Calculations on InGa3Se4 (P3m1) (+2.4% uniaxial strain along [11-20]) with PBE+D3(BJ) yield an average strain perpendicular to the loading direction of -0.612 %.

With PBE, we obtain for GaAl2N3 (Pm) (+1% uniaxial strain along [010], other dimensions held) an average nearest-neighbor distance ⟨d_NN⟩ of 1.917 Å, a distance from nitrogen to the closest atom in its first coordination shell of 1.901 Å and a longest N–neighbour distance in the first coordination sphere of 1.976 Å.

Calculations on Cu2O (Pn-3m) (+2% uniaxial strain along [110], other dimensions held) with PBEsol yield an orientationally averaged effective hole mass (harmonic average) of 0.384 mₑ and a uniaxial stress (tension positive) of 2.653 GPa. In experiments on unstrained Cu2O (cuprite, Pn-3m), the hole mass is 0.58 m_e.

Calculations on 2H-WSSe with optB88-vdW yield a volume of 19.7 Å³ per atom.

With PBEsol, we obtain for MgGa2GeN4 (Pmm2) (+2% biaxial strain in the (001) plane) a cell length a of 3.248 Å, a unit-cell parameter b of 6.614 Å, a c-axis length of 4.399 Å, a density of 5.139 g/cm3, an average nearest-neighbor distance ⟨d_NN⟩ of 1.895 Å and a distance from nitrogen to the closest atom in its first coordination shell of 1.842 Å.

Calculations on HfSn3O8 (C222) (keeping the HfTi3O8 lattice) with r2SCAN+D3(BJ)-ATM yield a CBM effective mass of 0.37 mₑ.

With PBEsol, we obtain for wurtzite AlSb a θ_D from elastic constants of 280.4 K. Experiment gives AlSb (F-43m) a Debye temperature of 292 K (referred to 0 K).

Calculations on Cs2GeCl3I3 (R3m) (on the lattice of Cs2SnCl3I3) with PBEsol0 yield a calculated energy band gap of 1.96 eV.

Calculations on In2NP (P-3m1) with r2SCAN+rVV10 yield a formation energy of 0.30 eV atom⁻¹.

Calculations on Sr2PdZnSi6 (Cm) with PBE yield a distance from silicon to the closest atom in its first coordination shell of 2.443 Å and a longest Si–neighbour distance in the first coordination sphere of 2.560 Å.

With MEAM (force field), we obtain for δ-TiN (-0.8% uniaxial strain parallel to [001]) a volume of 9.5 Å³ per atom. As measured, unstrained TiN (Fm-3m) has a volume of 9.51 Å³/atom (diffraction).

Calculations on WMoSe2Te2 (P3m1) (+1% equibiaxial strain in (0001)) with rev-vdW-DF2 yield an ε_⊥ (normal to the (0001) plane) of -0.462 %.

Calculations on Zn2SeTe (P3m1) ([1-100], [0001] shear strain component = +4.5%) with PBEsol yield a softest optical mode frequency at q = 0 (negative if unstable) of 41.01 cm^-1.

Calculations on Hf2SnGeO8 (Cmmm) (+0.75% equibiaxial strain in (010)) with PET-MAD-S 1.6 (machine-learned potential) yield a volume of 11.8 Å³ per atom.

Calculations on WTi3O8 (C222) (-3% equibiaxial strain in (010)) with PBEsol yield a highest spin magnetic moment among all atomic sites of 0.494 μ_B, an energy relative to the unstrained structure of 16.19 meV/atom and a mean in-plane stress σ_∥ (positive = tensile) of -7.262 GPa.

Calculations on SnSi3 (P-4m2) with PBE yield an elastic stiffness c33 of 119.4 GPa, an elastic stiffness c44 of 59.90 GPa, a Poisson's ratio ν_H in the Hill approximation of 0.220, a calculated Vickers hardness (empirical relation) of 7.361 GPa, a longitudinal sound speed in the polycrystalline material of 6.255 km s⁻¹ and a transverse acoustic velocity v_T in polycrystalline form of 3.747 km s⁻¹.

With PBE, we obtain for NaCl-type LaSb (+1% equibiaxial strain in (001)) (remark: without LO-TO splitting) an ω_max(Γ) of 121 cm^-1.

With LDA, we obtain for Cs3P (Fm-3m) (at 2 GPa) a cell length a of 8.143 Å, a density of 5.286 g/cm3, an average nearest-neighbor distance ⟨d_NN⟩ of 3.526 Å and a mean distance between the phosphorus site and the 8 closest atoms of 3.526 Å.

With PBE, we obtain for TiSiCO6 (P2) a mean distance between the titanium site and the 4 closest atoms of 1.810 Å.

Calculations on ZrSe2 (Pca21) with GFN1-xTB (tight binding) yield a Voigt–Reuss–Hill shear modulus of 30.27 GPa, a Young's modulus E in the Hill approximation of 78.26 GPa, an energy relative to the P21/c phase of 1.36 meV/atom, a Poisson's ratio ν_H in the Hill approximation of 0.293 and a longitudinal sound speed in the polycrystalline material of 4.143 km s⁻¹.

Calculations on Y2TaNbO8 (P2) with vdW-DF2 yield an orientationally averaged effective hole mass (harmonic average) of 1.868 mₑ.

With LDA, we obtain for GaInN2 (P-4m2) a volume of 13.1 Å³ per atom.

Calculations on NbTi3Si2Ge2 (Pmm2) with PET-OMAD-S (machine-learned potential) yield a formation energy of -0.50 eV atom⁻¹.

Calculations on Hf5VC4 (P-3m1) with PET-OMat-S (machine-learned potential) yield a softest optical mode frequency at q = 0 (negative if unstable) of -31.62 cm^-1.

Calculations on Li2AgNbO4 (P-6m2) with PBE yield a near-Fermi-level density of states (DOS, window half-width ≈ 0.2 eV) of 0.189 states/eV per atom.

Calculations on HfMoN2F2 (P-4m2) (on the lattice of HfZrN2F2) with TPSS yield a highest spin magnetic moment among all atomic sites of 1.782 μ_B.

Calculations on Ta2Nb2AsP3 (C2) with LDA yield a cell length a of 4.713 Å, a unit-cell parameter b of 11.32 Å, a c-axis length of 4.712 Å, a density of 9.455 g/cm3, an average nearest-neighbor distance ⟨d_NN⟩ of 2.513 Å and a β (conventional cell) of 90.20 deg.

With r2SCAN, we obtain for Li2ZnCoF7 (Imma) a highest spin magnetic moment among all atomic sites of 3.200 μ_B.

With LDA, we obtain for Hf3ZrO8 (C2/m) (-1% equibiaxial strain in (001)) a cell length a of 9.482 Å, a unit-cell parameter b of 6.319 Å, a c-axis length of 4.852 Å, a density of 8.622 g/cm3, an average nearest-neighbor distance ⟨d_NN⟩ of 2.061 Å and a distance from oxygen to the closest atom in its first coordination shell of 2.059 Å.

Calculations on ZrHfN2 (P4/mmm) with PBE yield a near-Fermi-level density of states (DOS, window half-width ≈ 0.2 eV) of 0.312 states/eV per atom and a mean Fermi velocity ⟨v_F⟩ of 10.12 10⁵ m/s.

With r2SCAN, we obtain for Ta2CrC3 (P-3m1) a volume of 10.5 Å³ per atom.

With LDA, we obtain for Ge3Si (P-6m2) (-1% uniaxial strain along [0001]) a calculated energy band gap of 0.00 eV.